Computed values

Task: estimate the r²SCAN result for orthorhombic BaSr3O8 (space group Pmm2, no. 25).
Answer: average volume per atom 18.5 Å^3/atom

Q: What does PBEsol give for hexagonal InCuAl2O4 (space group P-6m2, no. 187)?
A: The elastic stiffness coefficient c44 is 44.11 GPa, the Voigt-Reuss-Hill Poisson ratio ν_VRH is 0.281, the longitudinal wave velocity of the polycrystalline aggregate is 7.020 km/s, the polycrystalline transverse sound velocity is 3.877 km/s and the elastic-constant Debye temperature T_D is 581.1 K.

Q: What does LDA give for tetragonal Fe3GaZn2 (space group P4/mmm, no. 123) (remark: doubtful: it relaxed to a cell whose proportions differ from the given one's by over 8%)?
A: The bulk modulus is 197 GPa.

Task: estimate the PBEsol result for Fe3Ni7 (space group C2/m) (+1.5% biaxial strain in the (001) plane).
Answer: net magnetization 1.26 μB per atom
In experiments on unstrained Fe0.3Ni0.7 (alloy, Fm-3m), the saturation moment per atom is 1.26 μB (magnetisation).

Q: What does PBEsol give for Ir3Ni3Cu (space group Cm)?
A: The average volume per atom is 12.3 Å^3/atom.

Task: estimate the MACE-MPA-0 (machine-learned potential) result for HfCuPb (space group Pnma) (-1% biaxial strain in the (100) plane) (remark: doubtful: it relaxed to a cell whose proportions differ from the given one's by over 8%).
Answer: average volume per atom 19.7 Å^3/atom

Q: What does HSE06 give for monoclinic Pd2CrTe4 (space group C2/m, no. 12) (90° spin spiral)?
A: The calculated band-gap energy is 0.00 eV.

Task: estimate the r2SCAN+SOC result for orthorhombic Sr2LiAgIn4Sn2 (space group Amm2, no. 38).
Answer: density of states N(E) averaged over approximately E_F ± 0.2 eV 0.175 states/eV per atom

Task: estimate the MN12-L result for rhombohedral IrO2 (space group R-3m, no. 166) (remark: doubtful: the average over energy may be far from the value at the Fermi level itself, and can even change the other way).
Answer: density of states N(E) averaged over approximately E_F ± 0.2 eV 0.817 states/eV per atom

Q: What does MACE-MPA-0 (machine-learned potential) give for cubic W2CrMn (space group Fm-3m, no. 225)?
A: The bulk modulus is 316 GPa.

Q: What does PBEsol give for trigonal GePbC2 (space group P3m1, no. 156)?
A: The calculated band-gap energy is 0.00 eV.

Task: estimate the HSE06+D3 result for triclinic C16H4Br4N4 (space group P-1, no. 2) (remark: doubtful).
Answer: m_h* (harmonic average over directions) 1.100 m0

Q: What does r2SCAN0 give for PbZrP2O8 (space group C2/m) (on the lattice of BaZrP2O8)?
A: The calculated lowest direct bandgap is 6.730 eV.

Q: What does HSE06 give for rhombohedral La2CdPtO6 (space group R-3, no. 148)?
A: The calculated band-gap energy is 3.47 eV.

Task: estimate the LDA+SOC result for trigonal Co2Pt7 (space group P-31m, no. 162).
Answer: net magnetization 0.62 μB per atom

Q: What does PBEsol give for cubic LiZrPtGa (space group F-43m, no. 216)?
A: The m_e* is 1.94 m0.